{"compound": "KTaCl6", "space_group": "Pmmn", "method": "r²SCAN+rVV10", "net magnetic moment [μB per atom]": 0.0}
{"compound": "Cu2MgO4", "space_group": "Fd-3m", "system": "double counting: following, kelvin: 600", "method": "PBEsol+DMFT at 600 K, paramagnetic", "paramagnet's gap by DMFT [eV]": 2.4, "paramagnet's largest lasting local moment along one axis by DMFT [μB]": 1.6, "largest instantaneous local moment along one axis by DMFT [μB]": 1.70}
{"compound": "B2SeS2", "space_group": "Cm", "method": "HSE", "calculated band gap [eV]": 2.8}
{"compound": "Ir2MnAl", "space_group": "Pm-3m", "method": "r²SCAN", "net magnetic moment [μB per atom]": 0.0}
{"compound": "HfNi2Be2", "space_group": "I4/mmm", "method": "r²SCAN", "volume [Å³ per atom]": 12}
{"compound": "Yb2FeP2", "space_group": "Cmc21", "method": "r²SCAN", "formation energy [eV per atom]": -1.1}
{"compound": "Ag4PbSnTe4", "space_group": "P-3m1", "method": "HSEsol", "net magnetic moment [μB per atom]": 0.0}
{"compound": "Li2PtBr6", "space_group": "P-31m", "method": "HSE06+D3", "calculated band gap [eV]": 2.7}
{"compound": "LiTiO2", "space_group": "I41/amd", "system": "bands: r2scan, kelvin: 600", "method": "r²SCAN+DMFT on the frontier bands at 600 K, paramagnetic", "paramagnet's gap by DMFT on the frontier bands [eV]": 0.0, "paramagnet's lasting local moment along one axis by DMFT on the frontier bands [μB]": 0.2, "instantaneous local moment along one axis by DMFT on the frontier bands [μB]": 1}
{"compound": "SiS2", "space_group": "P41212", "method": "rev-vdW-DF2", "calculated band gap [eV]": 2.0}
{"compound": "Mn5VO8", "space_group": "P-1", "method": "r²SCAN+U", "remark": "the magnetic order is undecided", "largest atomic moment [μB]": 4.03, "magnetisation [T]": 0.15, "lead of parallel spins over the best other order [meV per magnetic atom]": -23}
{"compound": "CsMn2AsS", "space_group": "I4mm", "method": "r²SCAN+rVV10", "net magnetic moment [μB per atom]": 0.0}
{"compound": "Rb2PbBi2", "space_group": "Ibam", "method": "GGA-PBE", "formation energy [eV per atom]": -0.2}
{"compound": "CsAu2As", "space_group": "P4/nmm", "method": "r²SCAN", "calculated band gap [eV]": 0.7}
{"compound": "BaSrSnO4", "space_group": "I4mm", "method": "r²SCAN", "volume [Å³ per atom]": 16}
{"compound": "La2MgCrO6", "space_group": "P-1", "method": "r²SCAN", "net magnetic moment [μB per atom]": 0.0}
{"compound": "Ba3TaTe5", "space_group": "P-62m", "method": "r²SCAN+rVV10", "largest atomic moment [μB]": 0.48, "magnetisation [T]": 0.04, "size of the spin polarisation at Fermi level [%]": 34, "lead of parallel spins over the best other order [meV per magnetic atom]": 66}
{"compound": "LiSn2P2", "space_group": "P-3m1", "method": "r²SCAN", "formation energy [eV per atom]": -0.2}
{"compound": "Sr3Fe2O5Cl2", "space_group": "I4/mmm", "method": "r²SCAN", "largest atomic moment [μB]": 3.59, "magnetisation [T]": 0.00, "lead of parallel spins over the best other order [meV per magnetic atom]": -379, "lab value": "ordered moment 4.4 μB (for Fe, neutron powder diffraction at low temperature)"}
{"compound": "BaFeNiAs2", "space_group": "P4/nmm", "method": "r²SCAN", "formation energy [eV per atom]": -0.7}
{"compound": "KNaSiF6", "space_group": "F-43m", "method": "DD-r²SCANH", "excess of the least direct gap over the band gap by DD-r2SCANH [eV]": 0.00}
{"compound": "RbAgCuF6", "space_group": "C2/c", "method": "r²SCAN", "lead of the best altermagnetic order over the best other [meV per magnetic atom]": 10.6, "mean altermagnetic splitting [eV]": 0.030, "largest altermagnetic splitting [eV]": 0.13}
{"compound": "SrBi4Te4", "space_group": "P-3m1", "method": "r²SCAN+rVV10", "volume [Å³ per atom]": 35}
{"compound": "K2CuMnF6", "space_group": "Cmmm", "method": "r²SCAN+U", "density [g/cm³]": 3.73, "energy above competing phases [meV/atom]": 13}